Calculated properties

vacancy-ordered double perovskite Cs2SnI6
functional: optB88-vdW
average volume per atom: 45.4 Å3/atom
observed: volume = 43.67 Å³/atom (293 K, diffraction)

B4 ZnO
functional: PET-OMat-S (machine-learned potential)
average volume per atom: 12.4 Å3/atom
observed: volume = 11.80 Å³/atom (diffraction)

beta-LiAl (Fd-3m)
functional: PBE+D3(BJ)
average volume per atom: 15.2 Å3/atom

Ni3Pb2O2 (R-3m, No. 166)
functional: PET-OMAD-S (machine-learned potential)
average volume per atom: 15.5 Å3/atom

zinc-blende CdS (F-43m)
functional: PBEsol
average volume per atom: 24.6 Å3/atom
observed: volume = 24.81 Å³/atom (diffraction)

inverse perovskite Sc3AlC
functional: PBEsol
average volume per atom: 17.9 Å3/atom

hexagonal ReB2 (P63/mmc, No. 194), P = 8 GPa
functional: PBEsol
average volume per atom: 8.8 Å3/atom
observed: ReB2 (P63/mmc) at ambient pressure: volume = 9.08 Å³/atom (diffraction)

rock salt KCl (Fm-3m, No. 225)
functional: PBEsol
average volume per atom: 30.1 Å3/atom
observed: volume = 30.94 Å³/atom (diffraction)